DFT results

- Ag₂ScGe (space group P4/mmm): PBEsol electronic density of states near the Fermi level (within about 0.2 eV) 0.575 states/eV per atom, GH 33.66 GPa, Hill-averaged Young's modulus 90.82 GPa, elastic tensor component C11 134.9 GPa, elastic tensor component C12 105.2 GPa, elastic tensor component C13 78.63 GPa
- CdO (space group Fm-3m), +2.4% biaxial strain in the (001) plane: PBEsol electronic density of states near the Fermi level (within about 0.2 eV) 0.178 states/eV per atom, average Fermi velocity 2.359 10⁵ m/s, total energy per atom referenced to zero strain 8.709 meV/atom, average in-plane stress (tensile positive) 4.330 GPa
- InGaBP₃ (space group P6₃mc), (0001) in-plane biaxial strain of -1%: HSE06 theoretical direct band gap 0.721 eV, total energy per atom referenced to zero strain 2.262 meV/atom, average in-plane stress (tensile positive) -1.943 GPa
- MgY₂Rh₂ (space group Immm): HSE06 electronic density of states near the Fermi level (within about 0.2 eV) 0.412 states/eV per atom
- Na₂LaBiTeS₃ (space group Pm), under uniaxial strain of -0.5% in the [001] direction: r2SCAN (remark: without LO-TO splitting) highest optical phonon frequency at Γ 249 cm-1
- Ca3AlN3 (space group P4/mmm): MS0 atomic volume 16.4 Å3/atom
- Cu₂Zn₃ (space group R-3m): HSE06 formation energy per atom -0.10 eV/atom [experiment: Cu2Zn3 (phase not stated): formation enthalpy = -16 kcal/mol, or -0.139 eV/atom (298 K)]
- RbCuC₂ (space group P4₂/mmc): r2SCAN atomic volume 24.9 Å3/atom [experiment: volume = 25.13 Å³/atom (diffraction)]
- Mg₂La₂Ag₂Si₃Ge (space group C2): r2SCAN formation energy per atom -0.52 eV/atom
- GeSiC₃ (space group R-3m): rev-vdW-DF2 (remark: without LO-TO splitting) highest optical phonon frequency at Γ 1150 cm-1
- ScSbNi2O6 (space group R3), -1.5% biaxial strain in the (11-20) plane, other dimensions held: r2SCAN (remark: not the ground state; without LO-TO splitting) highest optical phonon frequency at Γ 729 cm-1 [experiment: unstrained ScSbNi2O6 (R3): highest zone-centre phonon = 723 cm⁻¹ (polycrystal, unpolarised Raman)]
- WTi₅C₄Si₂ (space group P3m1): r2SCAN phonon-limited basal-plane resistivity at 300 K 23.11 μΩ-cm, phonon-limited resistivity along the c axis at 300 K 39.78 μΩ-cm, electron-phonon coupling strength λ 0.365, electronic MFP λe (T = 300 K) 7.575 nm
- SrCa₃Te₂S₂ (space group Cmmm), (001) in-plane biaxial strain of -1.5%: r2SCAN theoretical direct band gap 2.137 eV
- CoPdNi4 (space group Cmmm), +2.25% biaxial strain in the (001) plane: PBEsol (remark: without LO-TO splitting) highest optical phonon frequency at Γ 272 cm-1
- Sc₃InN₄ (space group P-43m): LDA (VWN) (remark: doubtful: it includes the strain energy of another functional's geometry) E_mix (ref. InN and ScN, both F-43m) 1.684 meV/atom
- InGaAl₂P₄ (space group Amm2), (001)-plane biaxial strain: +1%, cell clamped out of plane: PET-OMAD-S (machine-learned potential) total energy per atom referenced to zero strain 2.248 meV/atom, average in-plane stress (tensile positive) 1.636 GPa
- NiCo₃ (space group Pmmm): r2SCAN+rVV10 (remark: doubtful: it includes the strain energy of another functional's geometry) formation energy per atom -0.01 eV/atom
- In₃AlP₂Sb₂ (space group Cm): r2SCAN (remark: without LO-TO splitting) highest optical phonon frequency at Γ 346 cm-1
- ScTaAu8 (space group P4/m): PET-MAD-S 1.6 (machine-learned potential) atomic volume 17.6 Å3/atom
- AuInSb₂ (space group P4mm): MACE-MPA-0 (machine-learned potential) (remark: doubtful: it relaxed to a cell whose proportions differ from the given one's by over 8%; without LO-TO splitting) highest optical phonon frequency at Γ 92 cm-1
- Pd₃Zn (space group I4/mmm): r2SCAN (remark: without LO-TO splitting) highest optical phonon frequency at Γ 217 cm-1
- La₄Pd₂Zn₂BC (space group I4/mmm): HSE06 frequency of the lowest Γ-point optical mode (negative values denote imaginary frequencies) 10.40 cm-1
- Ru₂CuAl₃ (space group P4/mmm): HISS theoretical energy band gap 0.00 eV
- Mg₂Y₂ZnAu₃ (space group I4mm): PBEsol electronic density of states near the Fermi level (within about 0.2 eV) 0.496 states/eV per atom, GH 27.47 GPa, Hill-averaged Young's modulus 73.88 GPa, elastic tensor component C11 129.2 GPa, elastic tensor component C12 30.81 GPa, elastic tensor component C13 71.38 GPa
- CsLiZnO₂ (space group P3m1): PET-OMAD-S (machine-learned potential) frequency of the lowest Γ-point optical mode (negative values denote imaginary frequencies) 62.08 cm-1, κl,avg (300 K) 2.902 W/(m·K), phonon thermal conductivity perpendicular to the c-axis at 300 K 3.504 W/(m·K), phonon thermal conductivity along the c-axis at 300 K 1.698 W/(m·K), isotropic average of the lattice thermal conductivity tensor at 300 K in the absence of isotopic disorder 2.915 W/(m·K)
- YCuSn (space group P63mc): r2SCAN-L formation energy per atom -0.63 eV/atom
- HfWSe₂Te₂ (space group P-6m2): HSE06 (remark: doubtful: it includes the strain energy of another functional's geometry) formation energy per atom -0.53 eV/atom
- CaCuO₂ (space group P4/mmm), under uniaxial strain of -0.75% in the [110] direction: rMS-RPBEl electronic density of states near the Fermi level (within about 0.2 eV) 0.174 states/eV per atom, average Fermi velocity 6.860 10⁵ m/s, total energy per atom referenced to zero strain 0.806 meV/atom, uniaxial tensile stress (negative in compression) -2.269 GPa
- InGa₄P₃Sb₂ (space group R3m), in the InGa₄As₃Sb₂ lattice: PBEsol theoretical energy band gap 0.00 eV
- paramontroseite VO₂, (010) in-plane biaxial strain of -1.2%: SevenNet-0 (machine-learned potential) (remark: doubtful: it relaxed to a cell whose proportions differ from the given one's by over 8%) atomic volume 11.3 Å3/atom [experiment: unstrained VO2 (Pnma): volume = 11.21 Å³/atom (diffraction)]
- CsYCdCl6 (space group P312), on the lattice of CsYCdBr6: HSE06 theoretical direct band gap 5.213 eV
- Ca₃PN₃ (space group P4/mmm): PBEsol elastic tensor component C33 183.7 GPa, elastic tensor component C44 64.70 GPa, polycrystalline Poisson's ratio ν (Hill average) 0.214, longitudinal acoustic velocity (polycrystalline average) 7.221 km/s, aggregate shear-wave velocity VS 4.355 km/s, Debye temperature ΘD from the average sound velocity 582.7 K